CdPtF6 in #163 | SevenNet-0 (machine-learned potential) | volume: 14 Å^3/atom [lab value: CdPtF6 (R-3): volume = 13.82 Å³/atom (diffraction)]
Ir2Si in #139, on the lattice of Pt2Si | MACE-MPA-0 (machine-learned potential) (remark: doubtful) | shear modulus (VRH average): 91.52 GPa | Young's modulus E in the Hill approximation: 238.6 GPa | c11: 405.1 GPa | c12: 101.1 GPa | c44: 64.35 GPa | polycrystalline Poisson's ratio ν (Hill average): 0.303
In2AlAs3 in #63 | DFT-LDA | density of electronic states g(E) within roughly 0.4 eV on either side of the Fermi level: 0.460 states/eV per atom
Mn2CuGaN in #123 | HSE06 hybrid DFT (remark: not the ground state) | magnetic moment: 1.4 Bohr magnetons per atom
La2Pt3ZnSn4 in P-4m2, +3% biaxial strain in the (001) plane | r2SCAN meta-GGA | a: 4.714 Å | c lattice constant: 10.48 Å | mass density: 10.01 g cm⁻³ | ⟨dNN⟩: 2.815 Å | shortest bond length from Sn to its first coordination sphere: 2.615 Å | d_max from Sn to its first coordination shell: 2.720 Å
Zr2CrTi2Mn in #63 | HISS (remark: doubtful: it relaxed to a cell whose proportions differ from the given one's by over 8%) | volume: 17 Å^3/atom
Ta4VW in #47 | GAM | density of electronic states g(E) within roughly 0.4 eV on either side of the Fermi level: 1.238 states/eV per atom
Sr6IrO in P-31m, +0.8% uniaxial strain along [0001] | vdW-DF3-opt2 | density of electronic states g(E) within roughly 0.2 eV on either side of the Fermi level: 0.669 states/eV per atom
ZrSiS4 in #141, at 2 GPa | HSE06 hybrid DFT | ΔV/V: -2.210 %
BaSrHg2Sb2 in #164 | DFT (PBEsol) | density of electronic states g(E) within roughly 0.2 eV on either side of the Fermi level: 0.328 states/eV per atom
ReO3-type tungsten trioxide, at 5 GPa | MN12-SX | computed lowest direct bandgap: 3.201 eV [lab value: WO3 (P21/c) at ambient pressure: smallest direct gap = 3.5 eV (direct optical gap, photoelectrochemical)]
Li2NbVS4 in P-6m2 | r2SCAN meta-GGA | c33: 142.3 GPa | c44: 50.69 GPa | polycrystalline Poisson's ratio ν (Hill average): 0.208 | polycrystalline longitudinal sound velocity: 6.571 km s⁻¹ | transverse elastic wave velocity in the polycrystal: 3.988 km s⁻¹ | ΘD (elastic): 528.8 K
Ti2GaAl3 in #166, on the lattice of Hf2GaAl3 | HSE03 | K0: 82 GPa
LiTlTiF6 in #149, +3% biaxial strain in the (0001) plane | HSE06+BSE | Eb^exc of the direct-exciton ground state: 2.293 eV | photon energy of the first optically allowed exciton resonance: 3.627 eV | n(589 nm) with excitonic effects: 1.762
germane in #19 | mTASK | strong-absorption edge at α = 10 × 10⁴ cm⁻¹: 10.47 eV | reflectance at 589 nm: 2.791 % | index of refraction at 589 nm: 1.401 | extinction coefficient κ (λ = 589 nm): 0.000 | index of refraction at 193 nm: 1.499 | extinction coefficient κ (λ = 193 nm): 0.000
C4H8N2O2Se in #2 | HSE06+D3 | computed E_gap: 3.4 eV
Mg3CoO4 in Cmmm | DFT (PBEsol) | E_f: -2.2 eV/atom
Hf2Mn3Ga in #166, at 10 GPa | r2SCAN meta-GGA | density of electronic states g(E) within roughly 0.2 eV on either side of the Fermi level: 0.747 states/eV per atom
bismuth-IV, -2% uniaxial strain along [010] | HSE06 hybrid DFT | volume: 31 Å^3/atom [lab value: unstrained Bi (R-3m): volume = 35.39 Å³/atom (diffraction)]
delta′-Ti2N in I41/amd, +1.5% biaxial strain in the (110) plane | r2SCAN meta-GGA | a: 4.141 Å | c lattice constant: 8.997 Å | mass density: 4.725 g cm⁻³ | ⟨dNN⟩: 2.068 Å | shortest bond length from Ti to its first coordination sphere: 2.068 Å | d_max from Ti to its first coordination shell: 2.079 Å [lab value: unstrained Ti2N (P42/mnm): density = 4.913 g/cm³ (X-ray density); unstrained Ti2N (δ', I41/amd): a = 4.144, c = 8.787 Å]
Sc2Ta2BC2 in #1 | r²SCAN+SOC | density of electronic states g(E) within roughly 0.4 eV on either side of the Fermi level: 0.361 states/eV per atom
TiHf2S2Se4 in #156, at 0.5 GPa | r²SCAN+rVV10 | K0: 41 GPa
paramontroseite VO2 in Pnma, -2.4% biaxial strain in the (010) plane, other dimensions held | SOGGA11 | magnetic moment: 0.3 Bohr magnetons per atom
Ti4NbW3Cu4 in #2 | r2SCAN meta-GGA | volume: 15 Å^3/atom